AM05 run on cubic indium mononitride (remark: doubtful) finished: longitudinal wave velocity of the polycrystalline aggregate = 5.287 km s⁻¹, polycrystalline shear wave velocity = 2.685 km s⁻¹, elastic-constant Debye temperature T_D = 356.3 K; vs expt.: InN (P63mc): Debye temperature 660 K (298 K)
PBEsol run on CoCuAl₂ in P4/mmm, no. 123 finished: longitudinal wave velocity of the polycrystalline aggregate = 6.348 km s⁻¹, polycrystalline shear wave velocity = 3.422 km s⁻¹, elastic-constant Debye temperature T_D = 496.0 K
PET-OMat-S (machine-learned potential) run on Al₅InGa₂P₆As₂ in P1, no. 1 finished: longitudinal wave velocity of the polycrystalline aggregate = 6.149 km s⁻¹, polycrystalline shear wave velocity = 3.501 km s⁻¹, elastic-constant Debye temperature T_D = 412.6 K
PBE+D3(BJ) run on antiperovskite Sr₃PbO in Pm3̄m, no. 221 (remark: doubtful) finished: longitudinal wave velocity of the polycrystalline aggregate = 3.964 km s⁻¹, polycrystalline shear wave velocity = 2.468 km s⁻¹, elastic-constant Debye temperature T_D = 269.1 K
PBE+D3 run on cubic BAs in F-43m finished: longitudinal wave velocity of the polycrystalline aggregate = 7.626 km s⁻¹, polycrystalline shear wave velocity = 4.966 km s⁻¹, elastic-constant Debye temperature T_D = 676.5 K; vs expt.: Debye temperature 800 K (zincblende)
PBEsol run on cubic perovskite strontium titanium trioxide finished: longitudinal wave velocity of the polycrystalline aggregate = 8.145 km s⁻¹, polycrystalline shear wave velocity = 4.772 km s⁻¹, elastic-constant Debye temperature T_D = 691.9 K; vs expt.: longitudinal speed of sound 8.029 km/s (perovskite, cubic, 298 K, Hill average of single-crystal constants, ultrasonic pulse), transverse speed of sound 4.77 km/s (perovskite, isotropic aggregate), Debye temperature 689.6 K (perovskite, 298 K, from elastic constants, from room-temperature elastic constants)
GFN1-xTB (tight binding) run on Ge5C3 in P-43m finished: longitudinal wave velocity of the polycrystalline aggregate = 6.267 km s⁻¹, polycrystalline shear wave velocity = 3.570 km s⁻¹, elastic-constant Debye temperature T_D = 475.8 K
LDA run on NaCl-type stannous sulfide finished: longitudinal wave velocity of the polycrystalline aggregate = 4.570 km s⁻¹, polycrystalline shear wave velocity = 2.507 km s⁻¹, elastic-constant Debye temperature T_D = 292.3 K; vs expt.: SnS (Pnma): longitudinal speed of sound 3.715 km/s (ultrasonic pulse echo), transverse speed of sound 1701 m/s (ultrasonic pulse echo); SnS (orthorhombic, Pnma): Debye temperature 270 K (80 K)
PBEsol run on spinel ZnIn2O4 in Fd-3m finished: longitudinal wave velocity of the polycrystalline aggregate = 5.864 km s⁻¹, polycrystalline shear wave velocity = 2.994 km s⁻¹, elastic-constant Debye temperature T_D = 427.7 K
PBE run on Ga₄AlP₅ in Imm2, no. 44 finished: longitudinal wave velocity of the polycrystalline aggregate = 6.285 km s⁻¹, polycrystalline shear wave velocity = 3.702 km s⁻¹, elastic-constant Debye temperature T_D = 443.8 K
r2SCAN+D4 run on zincblende gallium monoarsenide finished: longitudinal wave velocity of the polycrystalline aggregate = 5.134 km s⁻¹, polycrystalline shear wave velocity = 3.010 km s⁻¹, elastic-constant Debye temperature T_D = 351.8 K; vs expt.: longitudinal speed of sound 5.15 km/s (acoustic velocity for backward Brillouin scattering), transverse speed of sound 3.35 km/s (300 K), Debye temperature 345 K (calorimetric, low-temperature T^3 limit of the heat capacity)
LDA run on ZnCdAl₄O₈ in F4̄3m, no. 216 finished: longitudinal wave velocity of the polycrystalline aggregate = 7.837 km s⁻¹, polycrystalline shear wave velocity = 4.040 km s⁻¹, elastic-constant Debye temperature T_D = 629.5 K